Computed values

At the MS-PBEl level, MoNbV2C3 in R3m shows a density of states within about 0.2 eV of the Fermi level of 0.565 states/eV per atom. At the MACE-MPA-0 (machine-learned potential) level, RbNaCdTe2 in Cm shows a highest zone-centre vibration of the computed cell of 200.3 cm⁻¹ and an energy relative to the I-4m2 order of 3.675 meV/atom. At the GGA-PBEsol level, BaIn2Te4 in I422 shows an energy of formation of -0.7 eV/atom. According to vdW-DF-cx, Ti2Ir5Mn in Amm2 (remark: doubtful: it includes the strain energy of another functional's geometry) has an energy of formation of -0.6 eV/atom. At the HSE06 hybrid DFT level, NbPd2 in Immm (at 9 GPa) shows a density of states within about 0.2 eV of the Fermi level of 0.467 states/eV per atom and a mean Fermi velocity of 7.078 10⁵ m/s. At the GGA-PBEsol level, Cd3PCl3 in Pm shows a lowest optical phonon at the zone centre (negative if imaginary) of 30.93 cm⁻¹. According to PET-OMat-S (machine-learned potential), SrCoCu4 in P-6m2 has a lowest optical phonon at the zone centre (negative if imaginary) of 91.07 cm⁻¹. According to r2SCAN meta-GGA, Mg6RhPt5 in Cmmm (-3% uniaxial strain along [010]) has a longest distance from Mg to its first shell of neighbours of 3.439 Å and a mean transverse strain of 1.516 %. According to r2SCAN+rVV10, FeI4 in I-42m has a volume of 38 Å³/atom. According to SevenNet-l3i5 (machine-learned potential), Fe2Al3Sn in Fd-3m has a bulk modulus of 104 GPa. At the MS-B86bl level, Mo4CuGeC2 in P-6m2 shows an energy of formation of 0.1 eV/atom. At the GFN1-xTB (tight binding) level, Si2CN4 in Aea2 ([010] axis strained uniaxially by +0.5%) shows an energy relative to the unstrained cell of 0.254 meV/atom and a uniaxial stress, positive in tension of 1.137 GPa. At the HSE06 hybrid DFT level, AgRu in R-3m shows a density of states within about 0.2 eV of the Fermi level of 0.894 states/eV per atom and a mean Fermi velocity of 6.046 10⁵ m/s. According to GGA-PBEsol, V2MnAl in P4_2/mmc (at the lattice parameters of V2MoAl) has a density of states within about 0.2 eV of the Fermi level of 0.725 states/eV per atom. According to r2SCAN meta-GGA, La2NiPtO6 in P2_1/c (FM ordering) has a lattice constant a of 5.559 Å, a lattice constant b of 5.673 Å, a lattice constant c of 9.645 Å, a density of 8.368 g/cm³, a mean distance to the nearest neighbour of 2.110 Å and a β of the conventional cell of 125.0 °. Experimentally, La2NiPtO6 (P21/c) has a = 5.574, b = 5.63 Å (X-ray powder Rietveld, on the paper's own axes). At the r2SCAN+rVV10 level, PbCdSe2 in Amm2 shows a lattice constant a of 4.272 Å, a lattice constant b of 4.082 Å, a lattice constant c of 12.12 Å, a density of 7.501 g/cm³ and a mean distance to the nearest neighbour of 2.800 Å. At the GGA-PBEsol level, MnSn6 in Cmcm shows a calculated band gap of 0.0 eV. According to rVV10, C12H10P2Te2 in P1 (pressurized to 6 GPa) has a lattice constant a of 3.892 Å, a lattice constant b of 8.975 Å, a lattice constant c of 9.112 Å, a density of 2.886 g/cm³, a mean distance to the nearest neighbour of 1.301 Å and a shortest distance from Te to its first shell of neighbours of 2.128 Å. According to HLE17, Mn2PbAl in P4/mmm has a density of states within about 0.2 eV of the Fermi level of 0.800 states/eV per atom, a mean Fermi velocity of 3.644 10⁵ m/s and a spin polarisation near the Fermi level of -55.59 %. At the GW (G0W0 from r2SCAN) level, La2TaNbO8 in P2 (under +1.5% shear between [100] and [010]) shows a calculated smallest direct gap of 5.636 eV. According to optB88-vdW, PdAu4Ag3 in I4/mmm (biaxial ε_∥ = +1.2%, (001) plane) has a density of states within about 0.2 eV of the Fermi level of 0.303 states/eV per atom. At the PET-OMAD-S (machine-learned potential) level, Li3BiSe4 in Cmmm shows a bulk modulus of 47 GPa. At the r2SCAN meta-GGA level, BaY2O2 in I4/mmm shows a calculated band gap of 0.0 eV. At the MACE-MPA-0 (machine-learned potential) level, Cs4Ag2PBi in Amm2 (remark: without LO-TO splitting) shows a top optical phonon of 278 cm-1. According to GGA-PBEsol, La2Co2Ga in R-3m (remark: without LO-TO splitting) has a top optical phonon of 271 cm-1. According to GGA-PBEsol, CaTiPb2O6 in P4mm has a hole mass (harmonic mean over directions) of 0.694 m_e. At the r2SCAN+D3(BJ) level, LaOBr in P4/nmm (at the lattice parameters of YOBr) shows a mean electron mass of 0.65 m_e. At the HSE06 hybrid DFT level, Ga2Al8P4Sb5As in C2 (biaxial ε_∥ = +2%, (001) plane) shows a calculated band gap of 1.3 eV. According to MACE-MPA-0 (machine-learned potential), Sr2Si3O8 in C2/m has a volume of 12 Å³/atom. At the GGA-PBEsol level, AuSn2Bi in P2_1/m shows a volume of 25 Å³/atom. At the r2SCAN meta-GGA level, Ba2TiTaO6 in Fm-3m (at 1.5 GPa) shows a lattice constant a of 8.086 Å, a density of 7.532 g/cm³, a mean distance to the nearest neighbour of 2.186 Å, a shortest distance from Ti to its first shell of neighbours of 2.026 Å, a longest distance from Ti to its first shell of neighbours of 2.026 Å and a change in volume of -0.818 %. At the HSE06 hybrid DFT level, monoclinic Ba2BiTaO6 ([010] axis strained uniaxially by -3%) shows a longest distance from Ta to its first shell of neighbours of 2.002 Å and a mean transverse strain of 0.880 %.